Computed values

Q: What does GGA-PBEsol give for RbNaAg2Se2 (C2/m)?
A: The bulk modulus is 10 GPa.

Task: estimate the DFT-LDA result for HgTe (F-43m).
Answer: bulk modulus 47 GPa
Experiment gives HgTe (F-43m) a bulk modulus of 43.7 GPa (single crystal, 290 K, from measured single-crystal stiffnesses).

Q: What does MACE-MPA-0 (machine-learned potential) give for CoNbSi (No. 74)?
A: The bulk modulus is 270 GPa.

Task: estimate the PET-OMat-S (machine-learned potential) result for RuRhMnHf (No. 111).
Answer: bulk modulus 180 GPa

Task: estimate the MACE-MPA-0 (machine-learned potential) result for MnNi3Y2Ge4 (No. 115).
Answer: bulk modulus 97 GPa

Q: What does optB88-vdW give for AlNi (No. 166)?
A: The bulk modulus is 141 GPa.
Measurements on AlNi (Pm-3m) find a bulk modulus of 158 GPa.

Task: estimate the MACE-MPA-0 (machine-learned potential) result for Ag2VTa5 (No. 115).
Answer: bulk modulus 149 GPa

Task: estimate the r²SCAN result for PtHgF6 (R-3).
Answer: bulk modulus 38 GPa